Simulation summary

At the HSE06, on the structure from r2SCAN+rVV10, of the electrons alone, at long wavelengths level, orthorhombic SnS [Pnma, orthorhombic] shows a HSE06-calculated refractive-index anisotropy Δn of 0.259 and a refractive index n (HSE06) of 3.448. When SnS (Pnma) is measured, the refractive index is 3.6 (single crystal, doped, infrared reflectivity).

According to r2SCAN+U, pyrochlore Lu2Ge2O7 has a magnetic moment per atom of 0.00 Bohr magnetons per atom.

According to r²SCAN, the (210) surface of La2TiO5 [Pnma] has an ionization potential (IP) of 6.09 eV.

According to GGA-PBEsol, ZrTi2Sb [Cmcm, orthorhombic] has a theoretical Eg of 0.00 eV.

According to HSE, SnS2 [Fd-3m] has a theoretical Eg of 2.07 eV. Experiment gives SnS2 (P-3m1) a band gap of 2.28 eV (single crystal, p-type, halogen-free vapor transport, 5% excess sulfur).

According to HSE, BaLu2O4 [Cmcm] has a theoretical Eg (direct) of 4.43 eV and a theoretical SOC-corrected band gap of 4.36 eV.

At the HSE level, Cu2ZrSe3 [C2/m, monoclinic] shows a theoretical Eg (direct) of 1.42 eV, a theoretical SOC-corrected band gap of 1.14 eV, a density ρ of 5.87 g/cm³ and an energy above the lowest-energy combination of other phases of -29 meV/atom.

According to G0W0@r2SCAN, fluorite CaF2 has a G0W0 Fermi surface complexity factor for holes of 7.7, a minimum directional hole effective mass (G₀W₀) of 2.00 m₀, a G0W0 hole effective mass along the heaviest direction of 2.00 m₀, an assured G₀W₀ valence-band complexity factor of 7.4 and an assured valence-band density of states effective mass in the G0W0 approximation of 6.71 m₀.

According to r2SCAN+U, SrSCl [Immm] has an E_f of -2.22 eV/atom.

According to r²SCAN, SrSiN2 [P2_1/c, monoclinic] has a volume per atom of 13.8 Å3/atom. In experiments on it, the volume is 13.71 Å³/atom (150 K, diffraction).

At the r2SCAN+rVV10 level, YAsTe [Pnma, orthorhombic] shows an E_f of -1.39 eV/atom.

According to r2SCAN+U, K2NaMnO4 [Fddd, orthorhombic] has a volume per atom of 15.6 Å3/atom.

According to r2SCAN+rVV10, Ni3TeSe [P2_1/m, monoclinic] has an E_f of -0.17 eV/atom.

According to r2SCAN+rVV10, the (111) facet of Rb2HgAsI6 [Fm-3m, cubic] has a surface formation energy of 0.13 J m-2.

At the r²SCAN level, Hg2SeS [P-4m2] shows a density ρ of 7.63 g/cm³, an energy above the lowest-energy combination of other phases of 15 meV/atom and a DOS(EF) of 0.01 per eV per atom.

According to r²SCAN, Zr3Be2B4 [C2/m, monoclinic] has a magnetic moment per atom of 0.00 Bohr magnetons per atom.